Relaxed structures from a DFT study of Na on Al's site in AlAs (F-43m)

They can include metastable forms and reference structures, such as a clean host or a free molecule. Learned potentials proposed many of the starting structures, and made any amorphous part.

A periodic cell (Al26As27Na), relaxed in HSE06:
54
Lattice="-8.5181 0 8.5181 0 8.5181 8.5181 -8.5181 8.5181 0" pbc="T T T"
Al -5.679 2.88 2.839
Al -2.89 0.102 2.889
Al -8.484 5.646 2.936
As -4.26 4.299 4.258
As -7.087 7.145 4.267
As -9.923 9.99 4.266
Al -5.628 0.102 5.629
Al -8.556 2.813 5.744
Al -2.838 2.882 5.68
Al -11.341 5.693 5.695
Al -5.688 5.704 5.686
Al -8.524 8.542 5.682
As -7.098 4.273 7.096
As -9.93 7.123 7.107
As -4.27 7.147 7.083
As -12.769 9.991 7.114
As -7.098 9.971 7.097
As -9.93 12.821 7.105
Al -11.292 2.814 8.482
Al -8.518 5.678 8.518
Al -2.931 5.655 8.479
Al -11.354 8.542 8.513
Al -5.683 8.543 8.522
Al -8.518 11.379 8.518
Na -8.513 16.57 8.523
Al -5.739 2.821 8.551
Al -14.102 5.648 8.555
As -9.94 4.273 9.939
As -7.106 7.124 9.929
As -15.641 9.916 9.913
As -9.939 9.971 9.938
As -4.268 9.99 9.922
As -12.813 12.762 9.942
As -7.106 12.82 9.931
As -12.768 7.145 9.951
As -10.236 15.356 10.24
Al -8.484 2.82 11.297
Al -11.349 5.704 11.349
Al -5.693 5.697 11.342
Al -14.216 8.6 11.338
Al -8.512 8.543 11.353
Al -11.367 11.372 11.371
As -15.612 12.761 12.738
As -9.951 7.147 12.767
As -12.776 9.947 12.778
As -7.114 9.99 12.769
As -9.939 12.757 12.82
As -12.776 15.623 12.778
Al -8.554 5.653 14.103
Al -11.333 8.604 14.22
Al -14.184 11.372 14.186
As -15.314 15.356 15.317
As -9.905 9.907 15.649
As -12.736 12.757 15.615

A periodic cell (Al26As27Na, charge +2), relaxed in HSE06:
54
Lattice="-8.5181 0 8.5181 0 8.5181 8.5181 -8.5181 8.5181 0" pbc="T T T"
Al -5.757 5.724 0.128
Al -5.883 8.497 2.708
Al -5.477 2.839 2.802
Al -11.299 8.583 2.933
Al -8.4 5.439 3.132
As -4.159 4.282 4.278
As -9.857 9.966 4.301
As -7.075 7.052 4.353
Al -8.036 2.858 5.691
Al -5.498 5.744 5.714
Al -0.038 5.681 5.65
Al -8.508 8.498 5.726
Al -14.094 8.552 5.705
Al -11.293 11.371 5.71
Al -5.775 11.371 5.662
Al -11.441 5.704 5.811
As -9.938 7.101 7.131
As -4.075 7.21 7.134
As -7.095 9.933 7.136
As -12.723 9.967 7.128
As -9.892 12.791 7.146
As -6.916 4.368 7.168
Na -0.809 8.461 8.251
Al -11.369 3.069 8.426
Al -8.476 5.717 8.521
Al -11.363 8.505 8.547
Al -5.608 8.554 8.512
Al -14.246 11.241 8.578
Al -8.51 11.337 8.559
Al -11.389 14.095 8.554
As -15.823 9.801 9.744
As -4.065 9.942 9.842
As -9.892 4.302 9.918
As -7.044 7.146 9.915
As -12.796 7.119 9.976
As -9.944 9.937 9.962
As -12.854 12.727 9.956
As -7.087 12.706 10.034
As -10.159 15.166 10.425
Al -8.486 2.781 11.264
Al -11.321 5.706 11.341
Al -8.478 8.535 11.332
Al -11.488 11.245 11.329
Al -5.712 5.678 11.352
As -13.023 9.914 12.662
As -6.915 9.9 12.681
As -15.674 12.785 12.728
As -9.914 7.153 12.751
As -12.748 15.579 12.757
As -10.179 12.443 13.102
Al -11.447 8.618 13.953
As -10.22 10.619 14.91
As -15.517 15.553 15.517
As -12.969 12.856 15.64

A periodic cell (Al26As27Na), relaxed in DD-RSH-CAM:
54
Lattice="-8.5181 0 8.5181 0 8.5181 8.5181 -8.5181 8.5181 0" pbc="T T T"
Al -5.694 2.943 2.824
Al -2.91 0.169 2.906
Al -8.518 5.664 2.963
As -4.26 4.336 4.258
As -7.097 7.153 4.278
As -9.928 10.016 4.295
Al -5.609 0.169 5.61
Al -2.824 2.945 5.694
Al -11.337 5.669 5.7
Al -5.703 5.709 5.7
Al -8.531 8.547 5.695
As -7.103 4.254 7.102
As -9.932 7.112 7.105
As -4.281 7.154 7.092
As -12.739 10.018 7.11
As -7.108 9.985 7.104
As -9.913 12.89 7.122
Al -14.074 5.665 8.521
Al -8.518 5.666 8.518
Al -2.957 5.674 8.515
Al -11.34 8.547 8.507
Al -5.697 8.547 8.528
Al -8.518 11.411 8.518
Na -8.514 16.381 8.522
Al -14.272 11.305 8.556
As -9.934 4.254 9.933
As -7.104 7.112 9.931
As -12.757 7.153 9.941
As -15.685 9.851 9.87
As -9.93 9.985 9.93
As -4.299 10.017 9.925
As -12.826 12.732 9.939
As -7.123 12.888 9.914
As -10.306 15.383 10.311
Al -11.334 5.708 11.335
Al -5.698 5.671 11.338
Al -8.506 8.547 11.34
Al -14.227 8.593 11.327
Al -16.998 11.305 11.282
Al -11.371 11.358 11.376
As -7.109 10.016 12.739
As -15.616 12.731 12.726
As -9.941 7.154 12.756
As -12.775 9.925 12.779
As -9.936 12.727 12.833
As -12.776 15.598 12.778
Al -8.518 5.672 14.077
Al -11.322 8.595 14.232
Al -14.18 11.358 14.181
Al -8.558 11.299 14.277
As -15.243 15.382 15.247
As -12.723 12.727 15.618
As -9.861 9.844 15.692
Al -11.277 11.299 16.997

A periodic cell (Al26As27Na, charge +2), relaxed in DD-RSH-CAM:
54
Lattice="-8.5181 0 8.5181 0 8.5181 8.5181 -8.5181 8.5181 0" pbc="T T T"
Al -5.76 5.726 0.129
Al -5.887 8.495 2.705
Al -5.474 2.838 2.801
Al -11.295 8.583 2.931
Al -8.401 5.433 3.137
As -4.157 4.282 4.279
As -9.855 9.966 4.301
As -7.074 7.05 4.353
Al -8.033 2.858 5.69
Al -5.495 5.745 5.714
Al -0.037 5.685 5.653
Al -8.506 8.498 5.726
Al -14.096 8.551 5.708
Al -11.291 11.371 5.712
Al -5.775 11.373 5.661
Al -11.441 5.704 5.811
As -9.938 7.102 7.13
As -4.073 7.212 7.135
As -7.093 9.933 7.136
As -12.722 9.968 7.129
As -9.89 12.792 7.147
As -6.915 4.369 7.169
Na -0.822 8.458 8.249
Al -11.367 3.069 8.424
Al -8.475 5.718 8.521
Al -11.363 8.505 8.548
Al -5.606 8.554 8.512
Al -14.248 11.239 8.578
Al -8.509 11.337 8.56
Al -11.387 14.095 8.556
As -15.83 9.795 9.737
As -4.061 9.941 9.84
As -9.891 4.303 9.918
As -7.043 7.147 9.915
As -12.796 7.118 9.976
As -9.944 9.938 9.962
As -12.857 12.727 9.956
As -7.086 12.705 10.036
As -10.156 15.163 10.426
Al -8.487 2.78 11.262
Al -11.32 5.706 11.341
Al -8.478 8.535 11.333
Al -11.488 11.246 11.328
Al -5.713 5.679 11.353
As -13.026 9.914 12.66
As -6.913 9.899 12.679
As -15.676 12.786 12.728
As -9.914 7.153 12.752
As -12.748 15.58 12.757
As -10.181 12.443 13.102
Al -11.447 8.62 13.952
As -10.22 10.619 14.908
As -15.524 15.561 15.524
As -12.97 12.857 15.641
